Compound	Symmetry	System	Method	Remark	Result	observed
tetragonal perovskite TiBaO3	-	biaxially strained by +2.4% in the (110) plane, cell otherwise fixed	PBE	-	mean distance to the nearest neighbour 2.093 Å; shortest distance from Ba to its first shell of neighbours 2.820 Å; longest distance from Ba to its first shell of neighbours 3.084 Å	-
BN	-	sheet	r²SCAN+rVV10	-	ionization potential 6.04 eV	-
cubic MoC	-	-	r²SCAN	-	density of states within about 0.2 eV of the Fermi level 0.627 states/eV per atom; mean Fermi velocity 6.018 10⁵ m/s	-
Cu2AlGaO4	P-3m1	-	PBEsol	doubtful	hole mass (harmonic mean over directions) 3.965 m_e	-
monoclinic InPd2Sr2	C2/c	-	MACE-MPA-0 (machine-learned potential)	-	volume 26.5 Å³ per atom	volume 25.54 Å³/atom (diffraction)
orthorhombic Cd2SnSe2Te	Immm	-	PBEsol	-	energy of formation -0.38 eV per atom	-
Ba2OTe	P3m1	at 3 GPa	PBEsol+D3	-	theoretical band gap 0.86 eV	Ba2OTe (P4/nmm): optical gap 2.93 eV (for light polarised perpendicular to c, at an unstated temperature, by optical absorption, on a thin flake of a single crystal)
hexagonal InC	P63/mmc	-	r²SCAN	-	volume 16.3 Å³ per atom	-